Simulation summary

## CsKSi2 in I41/acd
DD-r2SCANH with spin-orbit coupling results
energy by which the lowest direct gap exceeds the band gap with the DD-r2SCANH functional: 0.17 eV

## InAlSb2 in Pna21
r2SCAN+rVV10 results
crystallographic density Dx: 5.04 g/cm^3
energy relative to competing phases: 7 meV/atom
energy of cohesion: 3.21 eV atom⁻¹

## BiSnI5 in C2/m
r2SCAN+rVV10 results
formation enthalpy: -0.5 eV atom⁻¹

## AgCd2GaO4 in I-42m
r2SCAN meta-GGA results
cell volume per atom: 15 A^3/atom

## Be2TeSe in Pmc21
r2SCAN+rVV10 results
magnetic moment: 0.0 Bohr magnetons per atom

## TiV2C2 in R-3m
DFT-LDA results
modulus of rigidity: 105 GPa
Young modulus: 275 GPa

## La4Zn3O9 in Pnma
r2SCAN meta-GGA results
magnetic moment: 0.0 Bohr magnetons per atom

## FeCo5Ge3 in P63/mcm
r2SCAN meta-GGA results
incompressibility: 188 GPa

## Sr5(AsO4)3Cl apatite
r2SCAN meta-GGA results
cell volume per atom: 16 A^3/atom
observed: volume 15.61 Å³/atom (298 K, diffraction)

## LaZr2N3 in P-3m1
r2SCAN meta-GGA results
incompressibility: 205 GPa

## Y2Os2O7 in Fd-3m
r2SCAN meta-GGA results
remark: the magnetic order is undecided
magnetic moment: 0.0 Bohr magnetons per atom

## Na2Sc6S9 in P-31m
r2SCAN meta-GGA results
theoretical E_gap: 0.0 eV

## Ag5MgBeAl5Te12 in C2
HSEsol results
formation enthalpy: -0.5 eV atom⁻¹

## La2Bi9SnO2Se7 in Cm, (001) facet
RPBE results
RPBE-calculated hydrogen adsorption energy ΔE_H*: 0.11 eV
RPBE adsorption energy of OH: 0.05 eV
RPBE adsorption energy difference ΔE_H − ΔE_OH: 0.06 eV

## CaSi4O9 in C2/m
r2SCAN meta-GGA results
cell volume per atom: 13 A^3/atom

## Ti7C6 in R-3, copper dissolved at low concentration
r2SCAN meta-GGA results
ΔH_sol(Cu): 2.92 eV
heat of solution of copper at its solubility limit: 2.94 eV
V(cell with one Cu solute) − V(pristine cell): 8.9 Å³
ΔH_sol(saturation) − ΔH_sol(elemental reference): 0.02 eV